formula; space group; system; theory; volume [Å³/atom]; experimental value
θ-TaN; P-6m2; +3% uniaxial strain along [0001]; r²SCAN+SOC; 11; unstrained TaN (P-6m2): volume = 10.78 Å³/atom (diffraction)
rocksalt strontium oxide; Fm-3m; -; PBEsol; 17; volume = 17.19 Å³/atom (298 K, diffraction)